According to r2SCAN+D4, monoclinic aluminium molybdate has a static dielectric constant κ of 6.7. In the lab, ZrSiO4 (I41/amd) shows a static permittivity of 12 (tetragonal). According to HSE06+D3, zircon (ZrSiO4) has a static dielectric constant κ of 11.6. Experiment gives CdIn2S4 (Fd-3m) a static permittivity of 17. At the r2SCAN+D3 level, cubic cadmium thioindate shows a static dielectric constant κ of 12.3. Experiment gives KCoF3 (Pm-3m) a static permittivity of 7.04 (capacitance at 100 kHz). According to BLYP, perovskite KCoF3 in Pm-3m has a static dielectric constant κ of 9.7. In experiments on K2Mo3O10 (C2/c), the static permittivity is 5.6 (ceramic, microwave frequency, sintered at 520 °C). At the hybrid DFT (HSE06) level, dipotassium trimolybdate in C2/c, No. 15 shows a static dielectric constant κ of 9.8. As measured, GdAlO3 (Pnma) has a static permittivity of 18.4 (ceramic, at 10 GHz). At the DFT-PBE level, gadolinium orthoaluminate perovskite shows a static dielectric constant κ of 21.4. Experimentally, LiCuVO4 (Imma) has a static permittivity of 7.4 (single crystal, along a, 2 K, linear background of quasi-static polarisation loops). At the PBE0 level, LiCuVO4 in Imma shows a static dielectric constant κ of 14.1. As measured, AlAs (F-43m) has a static permittivity of 10.06 (300 K, derived from the measured refractive index). According to DFT (r2SCAN), zincblende aluminium arsenide has a static dielectric constant κ of 10.2.